Simulation summary

Crystal  Symmetry  Case  Functional  Remark  Result  expt.
rhombohedral V₂CS₂  #166  -  rVV10  -  density of states within about 0.4 eV of the Fermi energy 0.408 states/eV per atom  -
tetragonal Zr₄Ru  #87  -  DFT-PBEsol  -  mean atomic volume 19.9 Å³ per atom  -
Y2Ni4CuP3  P-4m2  -  TASK  -  density of states within about 0.4 eV of the Fermi energy 0.488 states/eV per atom  -
orthorhombic PtAuAg₂  #25  -  r2SCAN+D3(BJ)-ATM+SOC  doubtful: it includes the strain energy of another functional's geometry  ΔHf -0.02 eV per atom  -
rhombohedral MnFe₄  #166  -  DFT-r2SCAN  doubtful: the cell isn't fully relaxed  density of states within about 0.4 eV of the Fermi energy 0.913 states/eV per atom; near-EF spin polarization -42.37 %; maximum spin magnetic moment on a single atom 3.260 Bohr magnetons  -
Rb2VF2Cl4  C2/m  -  DFT-PBEsol  -  Debye temperature from elastic constants 164.0 K  -
monoclinic MoRu₇Co₂  #8  Va_Ru⁰ (site 7 of 7), 30 atoms/cell  r2SCAN+rVV10  -  density of states within about 0.4 eV of the Fermi energy 1.030 states/eV per atom  -
triclinic CaCuW₂O₈  #2  Va_O⁰ (site 3 of 4), 36 atoms/cell  HSEsol  doubtful  calculated max. energy gap near EF 1.492 eV  -
hexagonal Ba₂AuCuAs₂  #187  (112̄0)-oriented surface, 11.0-Å-thick slab  DFT-r2SCAN  -  mean nearest-neighbour distance 2.724 angstrom; distance between the top and bottom atomic planes of the slab 9.448 angstrom; smallest interatomic separation 2.366 angstrom  -
tetragonal Ta₅RhPt₄  #123  -  r2SCAN+rVV10+SOC  -  density of states within about 0.2 eV of the Fermi energy 0.603 states/eV per atom  -
orthorhombic Bi₂InSbTe₆  #44  (010)-oriented surface, 12.7-Å-thick slab  BEEF-vdW  -  density of states within about 0.2 eV of the Fermi energy 0.513 states/eV per atom  -
hexagonal MgZnGa  #187  (112̄0)-oriented surface, 10.8-Å-thick slab  HSEsol  -  calculated energy gap 0.00 eV  -
hexagonal Hf₄AuGeN₂  #187  As_Au, sublattice concentration 1/4  TASK  -  density of states within about 0.4 eV of the Fermi energy 0.324 states/eV per atom  -
SrCaSe4  P4/nbm  -  DFT-PBEsol  -  ΔHf -1.34 eV per atom  -
trigonal Mg₂Zn₄SeTe₅  #156  Va_Te⁰ (site 4 of 5), 36-atom cell, chemical potentials of the pure elements  r2SCAN+D3(BJ)-ATM  -  formation energy E_f 3.59 eV  -
Sr5Ir3O12  P-62m  -  r2SCAN+D3(BJ)  -  density of states within about 0.4 eV of the Fermi energy 0.510 states/eV per atom  -
Rh  -  Si_Rh, sublattice concentration 1/27  DFT (LDA)  doubtful: it includes the strain energy of another functional's geometry  ΔE_sub -1.47 eV  -
orthorhombic MgNi₂H₃  #64  -  DFT-r2SCAN  -  ΔHf -0.21 eV per atom  -
D022 VPd₃  -  (100)-oriented surface, 3.8-Å-thick slab  BLYP  not the ground state  total magnetic moment per atom 0.54 μB/atom  -
Ag2ZnSnS4  I-42m  Ti substituting for Sn, 1 in 4  DFT-r2SCAN  -  unit-cell edge length a 5.478 angstrom; lattice parameter c 12.07 angstrom; average distance from the dopant site to its 4 nearest neighbors 2.290 angstrom; atomic volume change ΔΩ/Ω0 -1.240 %  -
tetragonal InGa₂Al₃P₆  #115  Gaᵢ⁰, 24-atom cell, chemical potentials of the pure elements  DFT-PBEsol  doubtful: the cell isn't fully relaxed  formation energy E_f 2.77 eV  -
tetragonal Zr₄CN₃  #123  Ge_C, sublattice concentration 1/4  DFT-r2SCAN  -  unit-cell edge length a 3.302 angstrom; lattice parameter c 9.361 angstrom; average distance from the dopant site to its 6 nearest neighbors 2.480 angstrom; atomic volume change ΔΩ/Ω0 3.587 %  -
rhombohedral TaW₂Mo₂  #166  -  DFT-r2SCAN  -  unit-cell edge length a 4.509 angstrom; lattice parameter c 13.76 angstrom  -
rhombohedral KScS₂  #166  P_S, sublattice concentration 1/14  MACE-MPA-0 (machine-learned potential)  -  ΔE_sub 2.35 eV  -
TiTaMo2  Cmcm  (110) surface, 10.3 Å film  DFT-HSE06  -  calculated energy gap 0.00 eV  -
hexagonal ScCu₃Ga₂  #194  Hᵢ⁰, 36-atom cell, chemical potentials of the pure elements  r2SCAN+SOC  doubtful: it includes the strain energy of another functional's geometry  formation energy E_f -0.26 eV  -
AlB2-type TaB2  P6/mmm  -  DFT-r2SCAN  -  mean atomic volume 9.1 Å³ per atom  volume = 8.93 Å³/atom (diffraction)
tetragonal MgZr₂Rh  #99  (110)-oriented surface, 9.1-Å-thick slab  WC  -  density of states within about 0.2 eV of the Fermi energy 0.852 states/eV per atom  -
Zr3IrRhAuZn3  P3  Cd substituting for Zn, 1 in 9  DFT-r2SCAN  -  ΔE_sub 0.53 eV  -
orthorhombic CuRhSiS₄  #74  Pt_Rh, sublattice concentration 1/4  DFT-r2SCAN  -  unit-cell edge length a 6.850 angstrom; unit cell dimension b 7.013 angstrom; lattice parameter c 9.681 angstrom; average distance from the dopant site to its 6 nearest neighbors 2.399 angstrom; atomic volume change ΔΩ/Ω0 0.722 %  -
orthorhombic Sr₄Pt₂Cd₆Al₅Ga₃  #42  -  WC  -  density of states within about 0.4 eV of the Fermi energy 0.441 states/eV per atom  -
tetragonal CaY₄Pt₅  #123  (101)-oriented surface, 6.8-Å-thick slab  DFT-r2SCAN  -  surface energy σ 1.47 J/m^2  -